DFT results

We ran PBEsol on Ca2LaSiP [P4mm] and found that its calculated band gap Eg is 0.00 eV.
When trigonal Zn₂STe [#156] is calculated with PBE, the lowest zone-center optical phonon frequency (negative if imaginary) is 47.70 cm-1.
We ran LDA on rhombohedral PdSnSb₂ [#160] and found that its formation enthalpy is -0.01 eV per atom.
When trigonal V₂NbN₃ [#164] is calculated with r2SCAN, the N(E) within ~0.2 eV of EF is 0.706 states/eV per atom.
When tetragonal SnGeO₂ [#129] is calculated with LDA, the electron effective mass m* is 0.29 m_e.
When tetragonal Ge₄Si [#119] is calculated with PET-MAD-S 1.6 (machine-learned potential), the formation enthalpy is 0.01 eV per atom.
We ran PET-OMat-S (machine-learned potential) on Fe2Co3Ni3 [P-4m2] (remark: without LO-TO splitting) and found that its highest optical phonon frequency at Γ is 274 cm-1.
We ran r2SCAN on rhombohedral TaNb₆N₇ [#148] and found that its N(E) within ~0.4 eV of EF is 0.399 states/eV per atom.
We ran PBEsol on Pd3NiGe2Si2 [Pm] (+1% biaxial strain in the (001) plane) and found that its a-axis lattice constant is 5.608 Å, its b-axis length is 3.499 Å, its c is 5.987 Å, its volumetric mass density is 8.189 g/cc, its average nearest-neighbor distance is 2.405 Å and its minimum distance from Pd to its nearest neighbors is 2.355 Å.
We ran MACE-MPA-0 (machine-learned potential) on tetragonal HfSnSe₄ [#82] and found that its cell volume per atom is 32.4 Å3/atom.
When HgZn3S2Te2 [P3m1] (-1% biaxial strain in the (0001) plane) is calculated with PBEsol, the E_strain is 1.848 meV atom⁻¹ and the direction-averaged in-plane stress σip (positive for tension) is -1.083 GPa.
We ran PBE on orthorhombic CaFeO₂ [#65] (remark: not the ground state; doubtful) and found that its N(E) within ~0.4 eV of EF is 0.788 states/eV per atom.
When monoclinic Ti₄CN₃ [#12] (+1.5% biaxial strain in the (001) plane) is calculated with r2SCAN, the calculated band gap Eg is 0.00 eV.
We ran PBE on a sheet of Sb2Te3 (+3% biaxial strain in its plane) (remark: without LO-TO splitting) and found that its highest optical phonon frequency at Γ is 158 cm-1.
We ran PBE on trigonal In₃PAs₂ [#156] and found that its a-axis lattice constant is 4.321 Å, its c is 10.59 Å, its volumetric mass density is 5.091 g/cc, its average nearest-neighbor distance is 2.629 Å, its minimum distance from As to its nearest neighbors is 2.660 Å and its maximum distance from As to its first-shell neighbors is 2.678 Å.
We ran MACE-MPA-0 (machine-learned potential) on hexagonal molybdenum mononitride (MoN) [#194] (+0.8% uniaxial strain along [0001]) and found that its cell volume per atom is 10.0 Å3/atom. As measured, unstrained MoN (P63mc) has a volume of 10.01 Å³/atom (diffraction).
We ran PBEsol on Al2PAs [Pmn21] (+1.6% biaxial strain in the (001) plane, other dimensions held) and found that its εs is 11.4.
We ran PBEsol on baddeleyite titanium dioxide and found that its formation enthalpy is -3.14 eV per atom. Experiment gives TiO2 (phase not stated) a formation enthalpy of -218 kcal/mol (291 K, crystalline).
We ran PBE+D3(BJ) on monoclinic SnPtS₄ [#12] (+3% biaxial strain in the (001) plane, other dimensions held) and found that its lowest zone-center optical phonon frequency (negative if imaginary) is 94.82 cm-1.
We ran Stillinger-Weber (force field) on rhombohedral HgZnSeTe [#160] (-2% uniaxial strain along [0001]) and found that its E_strain is 2.398 meV atom⁻¹ and its uniaxial normal stress (compression negative) is -1.341 GPa.
We ran LDA on trigonal GaB₅N₅P [#156] and found that its N(E) within ~0.4 eV of EF is 0.250 states/eV per atom.
When rhombohedral Mo₂CoNiSi₂ [#166] (+1% biaxial strain in the (0001) plane) is calculated with PBEsol, the calculated band gap Eg is 0.00 eV.
We ran MACE-MPA-0 (machine-learned potential) on tetragonal Sr₃V₂O₅Br₂ [#139] (remark: doubtful: it relaxed to a cell whose proportions differ from the given one's by over 8%) and found that its elastic stiffness c11 is 108.3 GPa, its elastic stiffness c12 is 68.16 GPa, its elastic stiffness c13 is 8.07 GPa, its elastic stiffness c33 is 17.31 GPa and its elastic stiffness c44 is 0.22 GPa.
When trigonal NbWS₃Se [#156] is calculated with PBE+D3(BJ), the a-axis lattice constant is 3.250 Å, the c is 12.19 Å, the volumetric mass density is 6.729 g/cc, the average nearest-neighbor distance is 2.456 Å, the minimum distance from S to its nearest neighbors is 2.428 Å and the maximum distance from S to its first-shell neighbors is 2.438 Å.